Within r²SCAN, Magnéli phase V6O11 is found to have a net magnetization of 0.47 μB per atom.
Within HSE06+D3, trigonal In2Te [P-3m1, no. 164] is found to have a net magnetization of 0.00 μB per atom.
Within an independent-particle absorption spectrum (r2SCAN, shifted to HSE06's gap), tetragonal Tl2CdGeTe4 [I-42m, no. 121] (gap: HSE06, wavelength: 589, thickness: 500) is found to have a theoretical absorption onset relative to the band gap of 0.44 eV, a refractive index n (λ = 589 nm) of 3.95 and an optical birefringence at 589 nm of 0.531.
Within r2SCAN+U, orthorhombic lanthanum vanadite (remark: without LO-TO splitting) is found to have a highest-frequency Γ mode without LO–TO splitting of 676 cm⁻¹.
Within HSE, monoclinic AgIn2AsTe2 [Cc, no. 9] is found to have a theoretical E_g of 0.69 eV.
Within r²SCAN, monoclinic YVO2(SeO3)2 [P2_1/c, no. 14] is found to have a formation energy from the elements of -2.00 eV per atom.
Within r²SCAN, orthorhombic AgGaTeS [I2_12_12_1, no. 24] is found to have a theoretical E_g (direct) of 1.09 eV.
HfGeTe [P4/nmm] was studied in vdW-DF-cx, where its atomic volume equals 20.9 A^3/atom. Measurements on it find a volume of 21.22 Å³/atom (diffraction).